Sc$_{4}$RuCo [P4/mmm, No. 123]; DFT-r2SCAN; computed band gap 0.00 eV
W$_{2}$Mo$_{2}$Se$_{3}$Te$_{5}$ [P3m1, No. 156], ε$_{biax}$ = -1.5% in the (0001) plane; HSE06@PBE; computed band gap 1.08 eV
InS [Pnnm], +3.38% shear strain between [010] and [100]; r2SCANh; computed band gap 2.28 eV; vs expt.: unstrained InS (β, orthorhombic, Pnnm): band gap = 2.07 eV (indirect)
Mo2Ga2C [P63/mmc]; WC; computed band gap 0.00 eV; vs expt.: band gap = 0 eV (metallic, no gap)
alpha-cristobalite SiO$_{2}$; DFT-HSE06; computed band gap 7.40 eV; vs expt.: SiO2 (quartz, P3121): band gap = 9.0 eV (approximate)
SnZnSe$_{2}$ [P3m1, No. 156], P = 4 GPa; vdW-DF2 (remark: doubtful: the gap is so narrow that the bands may be crossed or inverted); computed band gap 0.02 eV
InAlBP$_{3}$ [Imm2, No. 44]; DSH; computed band gap 1.25 eV
Cs2InBiI6 [R3], [1-100], [0001] shear strain component = +1.5%; B3LYP (remark: doubtful: the cells may differ in a second way, such as a distortion that only some of them made, so their differences needn't come from the stated change); computed band gap 1.25 eV
FrCs$_{3}$H$_{4}$O$_{4}$ [P1, No. 1], P1 ordering, 40% unlike pairs; PBEsol0; computed band gap 5.56 eV
La3Pd4Cu4 [Immm], +0.5% uniaxial strain along [100]; DFT-HSE06; computed band gap 0.00 eV
AlInCr$_{2}$O$_{8}$ [P$\bar{3}$m1, No. 164]; DSH; computed band gap 2.66 eV
Cs$_{2}$K$_{2}$CdAsP [R$\bar{3}$m, No. 166], R$\bar{3}$m ordering, 0% unlike pairs; DFT-HSE06; computed band gap 1.22 eV
ScAl$_{2}$Ga$_{2}$N$_{5}$ [I$\bar{4}$m2, No. 119], (001) in-plane biaxial strain of +1%, no out-of-plane cell relaxation; DFT-HSE06; computed band gap 3.71 eV
AsOF [P2$_{1}$, No. 4], ε$_{biax}$ = +1% in the (010) plane; HSE12; computed band gap 5.50 eV
FeNi$_{7}$ [P$\bar{6}$m2, No. 187]; HISS; computed band gap 0.00 eV
Ni$_{2}$InSn$_{2}$ [P3m1, No. 156]; DFT-HSE06; computed band gap 0.00 eV
HfWSe$_{4}$ [P2/m, No. 10], ε$_{biax}$ = +1.5% in the (001) plane; r2SCAN+rVV10; computed band gap 0.00 eV
In$_{3}$Sc$_{2}$N$_{5}$ [C2/m, No. 12], under uniaxial strain of +1% in the [001] direction; DFT-r2SCAN; computed band gap 1.75 eV
Cu$_{9}$Cd$_{2}$Ge [P4/mmm, No. 123]; r2SCAN+SOC; computed band gap 0.00 eV
Nb5Fe [C2/m], on the lattice of Zr5Fe; DFT-r2SCAN; computed band gap 0.00 eV
Ag$_{2}$AlGaO$_{4}$ [P2/m, No. 10], in the unit cell of Ag$_{2}$ScAlO$_{4}$; SCAN; computed band gap 1.31 eV
Fe$_{4}$PtAl$_{2}$ [R$\bar{3}$m, No. 166], P = 2 GPa; DFT-PBEsol; computed band gap 0.00 eV
LiMgIr$_{4}$Sn$_{4}$ [Pmm2, No. 25], ε$_{biax}$ = +1.5% in the (001) plane; DFT-PBEsol; computed band gap 0.00 eV
9R perovskite BaSiO$_{3}$, ε$_{biax}$ = -0.75% in the (0001) plane; DFT (LDA); computed band gap 3.61 eV
ZrSn$_{2}$S$_{2}$Se$_{4}$ [Cm, No. 8], P = 2 GPa; HSE06+D3; computed band gap 0.90 eV
kesterite CdCu2GeSe4 [I-4]; DFT-HSE06; computed band gap 1.07 eV; vs expt.: CdCu2GeSe4 (α, stannite type, I-42m): band gap = 1.29 eV
In$_{6}$AlGaSb$_{8}$ [Amm2, No. 38]; DFT-HSE06; computed band gap 0.51 eV
In$_{3}$Al$_{3}$P$_{2}$As$_{4}$ [P3m1, No. 156], ε$_{biax}$ = +0.75% in the (0001) plane; vdW-DF3-opt1; computed band gap 0.42 eV
Ba$_{2}$Bi$_{2}$O$_{5}$ [Ima2, No. 46]; mTASK; computed band gap 2.48 eV
Ga$_{2}$Al$_{6}$N$_{6}$AsP [Cm, No. 8], +3% uniaxial deformation along [100], cell otherwise fixed; DFT-HSE06; computed band gap 0.21 eV
GeSi$_{7}$ [Cm, No. 8], ε$_{biax}$ = -0.8% in the (010) plane; DFT-PBEsol; computed band gap 0.34 eV
Be2ZnSSe2 [Cmc21]; GW (G0W0 from r2SCAN); computed band gap 4.57 eV